Ti3C2Ge (space group P63/mmc), -0.8% biaxial strain in the (0001) plane
functional: r2SCAN+SOC
V/N: 12.1 Å³/atom

NbIr<sub>2</sub>Cu (space group I4/mmm)
functional: DFT-r2SCAN
V/N: 14.5 Å³/atom

AgSiF6 (space group P-1)
functional: DFT-HSE06
V/N: 13.1 Å³/atom

Rh2GaB2 (space group I4/mmm)
functional: r2SCAN-L
V/N: 11.2 Å³/atom

Ge6SiC (space group P3m1)
functional: HISS+SOC
V/N: 19.3 Å³/atom

Ba2BiTaO6 (space group R-3), -1% biaxial strain in the (10-10) plane
functional: DFT-r2SCAN
V/N: 15.6 Å³/atom

YAgSe2 (space group P-421m)
functional: PET-MAD-S 1.6 (machine-learned potential)
V/N: 24.6 Å³/atom

AlN (space group F-43m), +1.5% biaxial strain in the (001) plane
functional: DFT-r2SCAN
V/N: 10.5 Å³/atom
lab value: unstrained AlN (P63mc): volume = 10.43 Å³/atom (diffraction)

FePd (space group I4<sub>1</sub>/amd), +0.5% biaxial strain in the (001) plane
functional: DFT-PBEsol
V/N: 13.3 Å³/atom

CaLaNi2Si4 (space group Amm2), +2% biaxial strain in the (100) plane
functional: DFT-r2SCAN
V/N: 17.9 Å³/atom

Be<sub>2</sub>Zn<sub>2</sub>STe<sub>3</sub> (space group Pmm2)
functional: MS-PBEl
V/N: 23.5 Å³/atom

famatinite Cu3SbS4 (space group I-42m), +0.8% biaxial strain in the (100) plane
functional: DFT-PBEsol
V/N: 19.0 Å³/atom
lab value: unstrained Cu3SbS4 (I-42m): volume = 19.55 Å³/atom (diffraction)

NiPtPd<sub>8</sub>Bi<sub>2</sub> (space group C2/m)
functional: DFT-HSE06
V/N: 16.0 Å³/atom

Heusler LiAg2In (space group Fm-3m)
functional: DFT-r2SCAN
V/N: 17.8 Å³/atom
lab value: volume = 17.72 Å³/atom (diffraction)

D022 TaNi3 (space group I4/mmm)
functional: DFT (LDA)
V/N: 11.6 Å³/atom
lab value: volume = 12.26 Å³/atom (diffraction)

Ga2AlNP2 (space group I-4m2)
functional: PET-OMAD-S (machine-learned potential)
V/N: 16.9 Å³/atom